[r²SCAN] CuZr in Pm-3m, biaxially strained by +1% in the (111) plane (remark: doubtful: the average over energy may be far from the value at the Fermi level itself, and can even change the other way): density of states within about 0.2 eV of the Fermi level = 1.380 states/eV per atom
[GGA-PBEsol] NbTi3O8 in Immm, biaxially strained by -0.5% in the (001) plane: energy relative to the unstrained cell = 1.102 meV/atom, mean in-plane stress, positive in tension = -3.011 GPa
[GGA-PBEsol] ZrWN in P4/nmm: formation energy = -0.3 eV/atom
[GGA-PBE] Mn2CoAuP2 in Pmn21: volume = 14 Å³/atom
[r²SCAN] InPO4 in Pnma: lattice constant a = 8.926 Å, lattice constant b = 6.927 Å, lattice constant c = 4.827 Å, density = 4.669 g/cm³, mean distance to the nearest neighbour = 1.621 Å, shortest distance from In to its first shell of neighbours = 2.062 Å [expt.: InPO4 (orthorhombic, Cmcm): density = 4.91 g/cm³ (calculated from lattice parameters)]
[DFT-LDA] zirconium dioxide in Pca21 (remark: doubtful): mean distance to the nearest neighbour = 2.059 Å, lattice constant a = 5.219 Å, lattice constant b = 5.023 Å, lattice constant c = 5.037 Å, mean distance from the Zr site to its 7 nearest neighbours = 2.141 Å [expt.: a = 5.26, b = 5.068, c = 5.077 Å (diffraction, on the paper's own axes)]
[GGA-PBEsol] SrCdAsBr in Pmm2: volume = 30 Å³/atom
[DFT-LDA] B2 ruthenium aluminide: bulk modulus = 232 GPa [expt.: bulk modulus = 208 GPa]
[HSE06@PBE] ordered W0.5Mo0.5Se2, 2D slab, strained -2.4% along both in-plane axes (remark: doubtful: the step to a band edge, which was taken from another method's bands, may not hold here): calculated band gap = 2.0 eV
[revTPSS] Pt2Pd3RuSi3 in Pm, uniaxial strain ∥ [100]: -2.25%: density of states within about 0.2 eV of the Fermi level = 0.400 states/eV per atom
[GGA-PBE] Sn3GeSi2N8 in Pm: electron effective mass = 0.25 m_e
[GGA-PBEsol] Pb2HfTiO6 in P4mm: calculated band gap = 1.6 eV
[r²SCAN] Ba2FeTaO6 in P4/mmm, -3% uniaxial strain along [110] (remark: not the ground state): density of states within about 0.2 eV of the Fermi level = 0.156 states/eV per atom, spin polarisation near the Fermi level = -70.70 %, largest spin moment on one atom = 3.974 μB, energy relative to the unstrained cell = 10.75 meV/atom, uniaxial stress, positive in tension = -8.351 GPa
[GGA-PBE] YAl3N4 in Pm-3m: electron effective mass = 0.32 m_e
[PBEsol+D3(BJ)+SOC] zinc iodide, 2D slab (remark: without LO-TO splitting): highest zone-center phonon = 220 cm-1
[GGA-PBE] Fe5CoPtNi in P4/mmm, +1.6% uniaxial strain along [010]: magnetic moment = 1.9 μB/atom
[GGA-PBE] HfMoS4 in Pm, biaxially strained by -2% in the (001) plane: density of states within about 0.2 eV of the Fermi level = 0.510 states/eV per atom
[vdW-DF] Zn2AsBr in R3m: calculated band gap = 0.0 eV
[MACE-MPA-0 (machine-learned potential)] CSi3 in R3m, biaxially strained by +1.2% in the (0001) plane: energy relative to the unstrained cell = 1.433 meV/atom, mean in-plane stress, positive in tension = 1.317 GPa
[GGA-PBEsol] PbZrO3 in Amm2, at 1.5 GPa: calculated smallest direct gap = 2.837 eV
[GGA-PBEsol] In3GaAl2Sb6 in P3m1, biaxially strained by -1.5% in the (11-20) plane: lattice constant a = 4.431 Å, lattice constant c = 21.56 Å, density = 5.357 g/cm³, mean distance to the nearest neighbour = 2.682 Å, shortest distance from Al to its first shell of neighbours = 2.632 Å, longest distance from Al to its first shell of neighbours = 2.702 Å
[PBE+rVV10L] Ti3InN4 in Pm-3m: density of states within about 0.2 eV of the Fermi level = 0.492 states/eV per atom, Young's modulus (Hill average) = 338.9 GPa, elastic constant C11 = 426.8 GPa, elastic constant C12 = 154.3 GPa, elastic constant C44 = 131.7 GPa
[HSE06@PBE] MoSSe, 2D slab, uniaxial strain of +1.6% in the sheet plane, transverse to the shortest primitive vector, no Poisson relaxation (remark: doubtful): electron affinity = 4.0 eV
[MACE-MPA-0 (machine-learned potential)] Ta2NbGe6 in C222: formation energy = -0.3 eV/atom
[r²SCAN] KScHf2O6 in Amm2, external pressure of 5 GPa: hole mass (harmonic mean over directions) = 1.726 m_e
[GGA-PBEsol] Ni2Al in P-3m1, uniaxial strain ∥ [11-20]: +3%: calculated band gap = 0.0 eV
[PBE+D3(BJ)] HfSe2 in Pa-3: shear modulus (Hill average) = 32.43 GPa, energy relative to the octahedral (1T) structure = 292.3 meV/atom, Poisson's ratio (Hill average) = 0.343, longitudinal speed of sound in a polycrystal = 4.114 km/s, transverse speed of sound in a polycrystal = 2.013 km/s, elastic Debye temperature = 235.8 K
[r²SCAN] MgAl2SnO6 in R32, external pressure of 8 GPa: hole mass (harmonic mean over directions) = 0.763 m_e
[DFT-LDA] PbSrTi2O6 in Fm-3m (remark: doubtful): hole mass (harmonic mean over directions) = 0.943 m_e
[GGA-PBEsol] Fe2PdNi in P4/mmm (remark: doubtful): magnetic moment = 1.7 μB/atom
[GGA-PBEsol] ScGaO3 in R3c: formation energy = -2.7 eV/atom
[GGA-PBE] 2H-aluminum phosphide: volume = 21 Å³/atom